[AM05] rhombohedral GaInZnO4 [R3m, No. 160], neutral Ga-site vacancy (V_Ga), 28-atom cell: total magnetization of the cell = 3.001 μB, maximum local spin moment = 0.382 μB
[DFT (PBE)] monoclinic GeZrO4 [P21/m, No. 11], (0 1 0) facet, 7.4 Å film: ⟨d_NN⟩ = 1.860 angstrom, z_max − z_min of the slab's atomic positions = 6.193 angstrom, minimum distance between any two atoms = 1.789 angstrom
[DFT (PBEsol)] orthorhombic BiAuPb3Ag3 [Pmm2, No. 25]: lattice constant a = 4.643 angstrom, b lattice parameter = 8.610 angstrom, unit-cell parameter c = 4.719 angstrom, density ρ = 11.89 g/cm3, ⟨d_NN⟩ = 2.965 angstrom, average bond length from Bi to its 6 closest atoms = 3.294 angstrom
[LAK] tetragonal BiOI [P4/nmm], sheet, 2 layers: valence band maximum below the vacuum level = 6.57 eV
[DFT (PBE)] 2H-ZnS, (11-20) facet, 3.8 Å film: conduction band minimum below the vacuum level = 3.20 eV [experiment: ZnS (zincblende, F-43m): electron affinity = 3.9 eV]
[DFT (r2SCAN)] Th4As3PTe4 [I-42m]: average DOS within approximately ±0.4 eV of the Fermi level = 0.246 states/eV per atom, arithmetic mean of the Voigt and Reuss shear moduli = 37.67 GPa, Hill Young's modulus E_H = 97.28 GPa, Poisson's ratio (Voigt–Reuss–Hill average) = 0.291, isotropic aggregate V_P = 3.867 km/s, polycrystalline shear wave velocity = 2.099 km/s
[PET-OMat-S (machine-learned potential)] orthorhombic NiCo3Si8 [Pmmm, No. 47], Ga-on-Si substitution (Ga_Si) (next to 4 Co), 1 in 16: ΔE_sub = 0.56 eV
[HSE06@PBE] alpha-Al2O3 [R-3c], (10-11) surface, 4.0 Å film: valence band maximum below the vacuum level = 8.44 eV
[DFT (PBE)] SrAl4 [I4/mmm], (100) surface, 6.6 Å film: vacuum work function = 3.49 eV [experiment: SrAl4 (body-centred tetragonal, I4/mmm): work function = 3.05 eV (film, (001) face, UPS secondary electron cutoff)]
[HSE06@PBE] wurtzite CdSe [P63mc], (11-20) surface, 4.3 Å film: valence band maximum below the vacuum level = 6.50 eV [experiment: CdSe (P63mc): ionisation energy = 6.6 eV (photoemission threshold)]
[DFT (PBEsol)] CdZnS2 [R3m], (11-20) surface, 8.0 Å film (remark: doubtful: it includes the strain energy of another functional's geometry): surface energy per unit area = 0.40 J m⁻²
[DFT (PBEsol)] RuIr [P-6m2], (11-20) surface, 4.1 Å film: vacuum work function = 4.90 eV
[DFT-LDA] trigonal AlBiS3 [P3m1, No. 156], two-dimensional (2D) nanosheet, 2 layers: theoretical minimum vertical band gap = 0.635 eV
[PBE+D3(BJ)] monoclinic Pt3SnSSe7 [Pm, No. 6]: average DOS within approximately ±0.4 eV of the Fermi level = 0.202 states/eV per atom
[DFT (PBEsol)] tetragonal SrBaTe2 [P4/mmm, No. 123]: density ρ = 5.083 g/cm3, ⟨d_NN⟩ = 3.397 angstrom, average bond length from Ba to its 6 closest atoms = 3.397 angstrom, average bond length from Sr to its 6 closest atoms = 3.397 angstrom
[DFT-LDA] beta-tin-type InSb, (1 0 0) facet, 5.8 Å film (remark: doubtful: it includes the strain energy of another functional's geometry): surface energy per unit area = 0.37 J m⁻²